First-principles data

* Mo<sub>2</sub>WO<sub>6</sub> (P4<sub>2</sub>/mnm, no. 136): r²SCANh calculated band gap 1.0 eV
* Al<sub>2</sub>SrS<sub>4</sub> (Fddd, no. 70): r²SCANh calculated band gap 4.8 eV
* Nb9O21(AsO4) (I-4): r2SCAN calculated band gap 2.7 eV
* Y<sub>2</sub>SrS<sub>4</sub> (Pnma, no. 62): evGW0 calculated band gap 3.6 eV; vs experiment: band gap 3.1 eV (orthorhombic)
* ScHBr<sub>2</sub> (P6<sub>3</sub>/mmc, no. 194): HSE06+D3 calculated band gap 3.5 eV
* LiNaTe (Pnma, no. 62): HSE06+D3 calculated band gap 3.5 eV
* Ge2Sb2Se5 (P-3m1): HSE06 calculated band gap 0.5 eV
* AgY<sub>2</sub>S (R-3m, no. 166): r2SCAN calculated band gap 0.0 eV
* Mn<sub>8</sub>H<sub>5</sub> (P-3m1, no. 164): HSE06 calculated band gap 0.0 eV
* Zn<sub>2</sub>MgTe<sub>3</sub> (Imm2, no. 44): r²SCAN+rVV10 calculated band gap 2.1 eV
* PdSe2 (C2/c): HSE06 calculated band gap 0.7 eV; vs experiment: PdSe2 (layered pentagonal, Pbca): band gap 0.49 eV (300 K, photoconductor spectral response)
* Al<sub>4</sub>GaSb<sub>5</sub> (R3m, no. 160): HSE06 calculated band gap 1.4 eV; vs experiment: Al0.8Ga0.2Sb (alloy, F-43m): band gap 1.49 eV (300 K, cast ingot, p-type 8.6e17 to 2.8e18 cm-3, optical)